r²SCAN gives tetragonal Hf2Pt9Bi intermetallic (P4/mmm) an electronic DOS in a window of about ±0.4 eV centered on the Fermi energy of 0.404 states/eV per atom. HSE predicts that orthorhombic Ag2SiSSe2 (Cmc21) has a volume of 24 Å3/atom. r²SCAN gives a neutral Ru-on-Cu antisite defect (Ru_Cu) (4-fold site) in monoclinic ruthenium copper oxide RuCu2O5 (C2/m) (32-atom cell) a mean outward relaxation of the nearest neighbours around the defect of 0.035 angstrom and a maximum atomic displacement in the host lattice of 0.586 angstrom. rev-vdW-DF2 gives Hg substituting for Tl in TlPdF3 (Pm-3m) (1 in 8) (remark: doubtful: it includes the strain energy of another functional's geometry) a substitution energy of 2.1 eV. rVV10 predicts that a 2D sheet of monoclinic PtTe2 (platinum ditelluride) (C2/m) (2 layers) has a vacuum work function of 4.6 eV. As measured, PtTe2 (1T, P-3m1) has a work function of 4.65 eV (single crystal, (001) face, ultraviolet photoelectron spectroscopy). HSE predicts that N substituting for C (site 3 of 7) in Hf4Nb2TiC7 (Imm2) (1 in 14) has a substitution energy of -1.9 eV. r²SCAN predicts that the (100) surface of CoNi (Pnma) (8.5 Å film) has a surface formation energy of 2.4 J/m². r²SCAN-L predicts that a (100) slab of Au4Cu5Zn intermetallic (about 13 Å thick (on the ordered crystal's own axes), with Hg for the outermost Au) has a calculated band gap E_g of 0.0 eV. r²SCAN predicts that tetragonal strontium bismuth phosphide Sr4BiP2 (I-42d) has an electronic DOS in a window of about ±0.4 eV centered on the Fermi energy of 0.750 states/eV per atom. GGA-PBEsol predicts that neutral N in an interstitial position (N_i) in hexagonal barium rhodium germanide BaRh6Ge4 (P-6m2) (33-atom cell, from the pure elements) has an E_f of 2.0 eV. r²SCAN predicts that a neutral Au-on-Cu antisite defect (Au_Cu) in monoclinic Pd2Au3Cu intermetallic (C2/m) (36-atom cell) has an electronic DOS in a window of about ±0.4 eV centered on the Fermi energy of 0.406 states/eV per atom. rVV10 predicts that trigonal Nb2CSe2 (P-3m1) has an electronic DOS in a window of about ±0.4 eV centered on the Fermi energy of 0.269 states/eV per atom. r²SCAN+SOC gives Mo replacing Sc (Mo_Sc) in rhombohedral Sc2AsS (R-3m) (1 in 14) a substitution energy of 4.0 eV. HSE predicts that the (11-20) surface of trigonal ordered LaAgSi0.5Sn0.5 (P3m1) (9.3 Å film) (remark: doubtful: it includes the strain energy of another functional's geometry) has a surface formation energy of 1.1 J/m². HSE predicts that the (110) surface of monoclinic lithium thallium mercury telluride LiTlHgTe2 (C2/m) (8.6 Å film) has an IP of 5.2 eV. r²SCAN+SOC gives the (100) surface of tetragonal IrPdZnSn intermetallic (I-4m2) (10.3 Å film) a vacuum work function of 4.6 eV. r²SCAN predicts that tetragonal Ta2Ti5WMo4 intermetallic (I4/mmm) has an enthalpy of formation of 0.0 eV/atom. HISS gives Ba3MoO6 (C2/m) a calculated widest band gap in the vicinity of the Fermi level of 3.917 eV and a calculated gap between the highest occupied and lowest unoccupied levels of 3.917 eV. PET-OMat-S (machine-learned potential) predicts that Fe3Co4PdB8 (P1) has an enthalpy of formation of -0.3 eV/atom. r²SCAN+rVV10 predicts that the (001) surface of tetragonal Zr4Al intermetallic (I4/m) (4.2 Å film) (remark: doubtful: it includes the strain energy of another functional's geometry) has a surface formation energy of 1.6 J/m². r²SCAN gives the (010) surface of monoclinic MnRh3Pt intermetallic (P21/m) (5.7 Å film) (remark: not the ground state; doubtful) a total magnetic moment per atom of 0.4 μ_B/atom. r²SCAN gives the (10-10) surface of rhombohedral LaPdAg2In4 intermetallic (R-3m) (6.7 Å film) an electronic DOS in a window of about ±0.2 eV centered on the Fermi energy of 0.527 states/eV per atom. r²SCAN+SOC predicts that trigonal tantalum titanium carbide TaTi2C3 (P-3m1) (remark: doubtful: it includes the strain energy of another functional's geometry) has an enthalpy of formation of -1.0 eV/atom. GGA-PBEsol predicts that the (0001) surface of rhombohedral Sn2Se3 (tin sesquiselenide) (R-3c) (9.7 Å film) has an electronic DOS in a window of about ±0.2 eV centered on the Fermi energy of 0.660 states/eV per atom. SevenNet-0 (machine-learned potential) gives monoclinic VIr2Te4Se2 (Cm) a volume of 24 Å3/atom. GGA-PBEsol predicts that Zr replacing Nb (Zr_Nb) in trigonal hafnium niobium carbide Hf2NbC3 (P-3m1) (1 in 4) has a substitution energy of -0.6 eV. r²SCAN gives tetragonal CoNi4Pd intermetallic (P4/mmm) an electronic DOS in a window of about ±0.4 eV centered on the Fermi energy of 1.136 states/eV per atom, a spin polarisation near the Fermi level of -72.65 % and a maximum local spin moment of 1.975 μ_B. GGA-PBEsol gives Ta4Ru2NiPdSn4 (I-4) a polycrystalline longitudinal sound velocity of 4.861 km/s, an isotropic aggregate V_S of 2.525 km/s and a θ_D from elastic constants of 315.9 K. r²SCAN+D3(BJ) gives a neutral Pd-on-Rh antisite defect (Pd_Rh) (next to 4 Pd, 6 Rh and 2 Ru) in tetragonal RuRh5Pd2 intermetallic (I4/mmm) (32-atom cell, from the pure elements) an E_f of 0.1 eV. HSE predicts that tetragonal La2RhNiB2N2 (P-4m2) has an enthalpy of formation of -1.1 eV/atom. GGA-PBEsol gives the (010) surface of AuNi3Sn3 (Cm) (8.0 Å film) an electronic DOS in a window of about ±0.2 eV centered on the Fermi energy of 0.632 states/eV per atom. r²SCAN+D3(BJ) gives the (100) surface of tetragonal silver copper indium selenide AgCuIn2Se4 (I-42m) (11.8 Å film) a surface formation energy of 1.0 J/m².